{"compound": "Sr₄V₄O₁₁", "space_group": "Pm, #6", "method": "r2SCAN", "V/N [Å³/atom]": 12.3}
{"compound": "C15 CaNi₂", "space_group": "Fd3̄m, #227", "system": "(111) face", "method": "PET-MAD, on structures that it relaxed and DFT didn't", "remark": "on (111), O next to Ca, H to Ni", "H₂O dissociation final-state energy EFS (adjacent fragments, ML potential energies and geometries) [eV]": -2.34}
{"compound": "Ta₃GaB", "space_group": "Cmcm, #63", "method": "r2SCAN", "heat of formation [eV per atom]": -0.48}
{"compound": "NbZn₂Al", "space_group": "P4/mmm, #123", "method": "r2SCAN", "magnetization M [Bohr magnetons per atom]": 0.00}
{"compound": "Ag₂CuPO₄", "space_group": "P1, #1", "system": "Ni atom occupying a Cu lattice site", "method": "the study of a defect (r2SCAN, against HSE06's band edges)", "E_f(defect) at EF = (EV + EC)/2 for the most favorable chemical potentials [eV]": 0.65}
{"compound": "ZrSnF₆", "space_group": "P2/c, #13", "method": "HSE06", "computed Eg (direct) [eV]": 5.06, "computed electronic band gap Eg with SOC included [eV]": 5.02}
{"compound": "Al2MoO6", "space_group": "P42/mnm", "method": "r2SCAN (on a learned potential's structures, which DFT didn't relax again where its forces were small, with any size correction from that potential's own relaxations)", "activation barrier for oxygen vacancy migration in three dimensions [eV]": 1.61}
{"compound": "Zr₁₅MoO₃₂", "space_group": "P1, #1", "method": "HSE06", "computed energy band gap [eV]": 3.15}
{"compound": "AuIn₂₄As₇Se₄₈", "space_group": "P1, #1", "method": "r2SCAN+rVV10", "V/N [Å³/atom]": 27.3}
{"compound": "HfPt₃", "space_group": "Pmmn, #59", "method": "r2SCAN", "magnetization M [Bohr magnetons per atom]": 0.00}
{"compound": "Rh2CdSn", "space_group": "Fm-3m", "method": "r2SCAN", "heat of formation [eV per atom]": -0.38}
{"compound": "Rb₂Pb₂Te₃", "space_group": "I2₁3, #199", "system": "(411) face", "method": "r2SCAN+rVV10", "remark": "perhaps lowered by a distortion", "E_surf [J/m²]": 0.34}
{"compound": "Fe₆CoSi", "space_group": "R3̄m, #166", "method": "r2SCAN", "area-weighted mean surface energy from the Wulff construction [J/m²]": 2.501, "degree of flatness of the equilibrium particle shape": 1.02, "elongation of the Wulff shape": 1, "Wadell sphericity of the Wulff polyhedron": 0.97, "formation energy of a 5 nm nanoparticle [eV per atom]": 0.064}
{"compound": "trigonal lithium niobate", "method": "r2SCAN", "hole polaron level above the VBM [eV]": 2.09, "EST(h⁺) [eV]": 0.73}
{"compound": "Mn₅Fe", "space_group": "P3̄m1, #164", "system": "(112̄0) face", "method": "r2SCAN", "E_surf [J/m²]": 1.73}
{"compound": "ErNiIn", "space_group": "P6̄2m, #189", "method": "r2SCAN", "V/N [Å³/atom]": 19.4}
{"compound": "ordered Mg₀.₂Zn₀.₈Te", "space_group": "I4̄, #82", "method": "the study of doping limits (r2SCAN, against HSE06's band edges)", "p-type doping limit relative to the valence band maximum [eV]": -0.32, "n-type doping limit below the CBM [eV]": 0.41}
{"compound": "ZnAl₄As₄Se", "space_group": "R3m, #160", "system": "(112̄0) face", "method": "r2SCAN", "E_surf [J/m²]": 0.77}
{"compound": "Hf₂Ni₁₂P₇", "space_group": "P6̄, #174", "system": "(123̄1) face", "method": "r2SCAN", "adsorption energy E_ads of F at the r2SCAN level [eV]": -2.013}
{"compound": "KZnSb", "space_group": "P6₃/mmc, #194", "method": "r2SCAN+rVV10", "modulus of rigidity [GPa]": 22, "elastic modulus (E) [GPa]": 54}
{"compound": "Li₄SrCu₂", "space_group": "Cmmm, #65", "system": "(010) face", "method": "r2SCAN", "work function φ [eV]": 3.11}
{"compound": "kotulskite (palladium monotelluride)", "space_group": "P6₃/mmc, #194", "experiment": "volume 21.17 Å³/atom (diffraction)", "method": "r2SCAN", "V/N [Å³/atom]": 21.7}
{"compound": "ordered Sr₀.₅Ca₀.₅CO₃", "space_group": "Pmc2₁, #26", "method": "r2SCAN+rVV10", "heat of formation [eV per atom]": -2.49}
{"compound": "ordered Ga₀.₂Al₀.₈Sb", "space_group": "Imm2, #44", "method": "RPBE", "RPBE adsorption energy of H [eV]": 0.50}